We ran r2SCAN on monoclinic PbCdCu2S2Se2 in No. 5 and found that its min. optical phonon freq. at Γ (imag. as negative) is 54.02 cm-1. We ran PET-OMAD-S (machine-learned potential) on WMoSi2 in P4mm (remark: without LO-TO splitting) and found that its highest Γ-point phonon frequency is 369 cm-1. We ran r2SCAN on LaCu2Pt3 in Cmmm and found that its E_form is -0.70 eV per atom. We ran PET-OMat-S (machine-learned potential) on tetragonal Cu2Au2La in No. 139 and found that its atomic volume is 20.1 Å3/atom. We ran SG4 on InGa5ScP7 in R3m and found that its effective mass of electrons is 1.14 m₀. When monoclinic Ir3Co5Nb4 in No. 10 is calculated with r2SCAN, the density of states N(E) averaged over approximately EF ± 0.4 eV is 0.967 states/eV per atom, the near-EF spin polarization is -16.60 % and the maximum local spin moment is 1.731 μB. When tetragonal CuCoRuTi3 in No. 99 is calculated with PET-OMat-S (machine-learned potential), the atomic volume is 14.2 Å3/atom. We ran HSE06 on tetragonal AlMn3Cr2 in No. 123 ((001)-plane biaxial strain: +1.5%) and found that its theoretical bandgap is 0.00 eV. When tetragonal In4GeSb2S in No. 121 is calculated with PET-MAD-S 1.6+D3(BJ) (machine-learned potential), the polycrystalline shear modulus in the Voigt-Reuss-Hill approximation is 18.85 GPa, the Hill-averaged Young's modulus is 50.09 GPa, the elastic tensor component C11 is 63.03 GPa, the elastic tensor component C12 is 40.83 GPa, the elastic tensor component C13 is 40.79 GPa and the elastic tensor component C33 is 67.64 GPa. When monoclinic Tl2AgNaS2Se2 in No. 5 is calculated with PET-OMAD-S (machine-learned potential) (remark: doubtful: the cell and its end members may not have kept one structure), the mixing energy relative to AgTlSSe and NaTlSSe in the I212121 structure is 5.995 meV atom⁻¹. We ran PET-OMat-S+D3(BJ) (machine-learned potential) on Sn3PtS6Se2 in P3m1 (-1.2% uniaxial strain along [11-20]) and found that its ΔE vs. the undeformed cell is 1.156 meV atom⁻¹ and its uniaxial stress (+ tensile, − compressive) is -1.416 GPa. We ran r2SCAN on tetragonal TaCo2Si2 in No. 139 and found that its E_form is -0.43 eV per atom. When orthorhombic SnCd2O4 in No. 55 (+2.4% shear deformation between [001] and [010]) is calculated with HSE06, the min. optical phonon freq. at Γ (imag. as negative) is 76.54 cm-1. We ran PBEsol+D3 on tetragonal CaF2 in No. 136 and found that its atomic volume is 15.4 Å3/atom. In experiments on CaF2 (Fm-3m), the volume is 13.58 Å³/atom (diffraction). When AgGaSe2 in P-4m2 is calculated with evGW0@r2SCAN, the theoretical bandgap is 0.89 eV. Measurements on AgGaSe2 (I-42d) find a band gap of 1.83 eV (direct). We ran PBEsol on monoclinic HgZnCa2As2 in No. 8 and found that its highest zone-center phonon frequency of the computed cell is 212.9 cm-1 and its mixing energy relative to CaZnAs and CaHgAs in the C2/m structure is -16.17 meV atom⁻¹.